Simulation summary

crystal	space group	system	theory	remark	result	lab value
InGaAlN3	Cmc2_1	at 10 GPa	HSE06@PBE	-	computed minimum direct band gap 2.877 eV	-
ordered Ga0.75Al0.25As	Cm	+1% biaxial strain in the (001) plane	PBEsol	-	lowest ω_opt(Γ) (< 0 if imaginary) 61.03 cm-1	-
CuAlSn2O6	Pmm2	-	r²SCAN	doubtful	DOS near E_F (about ±0.2 eV) 0.126 states/eV per atom; spin polarization near the Fermi level -75.33 %	-
Nd2Cr3Co	Cmcm	-	PBE	-	mean atomic volume 18.7 Å3/atom	-
LiTlIn2C2	P-6m2	-	PBEsol	-	mean atomic volume 17.6 Å3/atom	-
Rb4NCl	C2/m	-1.2% biaxial strain in the (001) plane	PBEsol	-	mean atomic volume 44.8 Å3/atom	-
SnSiO4	R-3m	at 2 GPa	r²SCAN	-	effective mass of electrons 0.59 mₑ	-
Al2Ti	Fm-3m	-	PET-OMat-S (machine-learned potential)	without LO-TO splitting	ω_max(Γ) 324 cm-1	-
MgZnO2	P-6m2	-	HSE06	-	computed minimum direct band gap 3.784 eV	MgZnO2 (alloy, P63mc): band gap 4.5 eV (film)
monoclinic Rb2MoO4	-	+0.75% uniaxial strain along [100]	PBEsol0	doubtful: it includes the strain energy of another functional's geometry	E(ε) − E(0) 0.199 meV atom⁻¹	-
cubic BAs	-	-	HSE06	-	computed minimum direct band gap 4.147 eV	smallest direct gap 4.12 eV (zinc blende, 300 K, spectroscopic ellipsometry)
NbTi3O8	C2/m	+1.2% biaxial strain in the (100) plane	PET-MAD-S 1.6 (machine-learned potential)	-	E(ε) − E(0) 2.525 meV atom⁻¹; average in-plane normal stress (+ tensile, − compressive) 3.178 GPa	-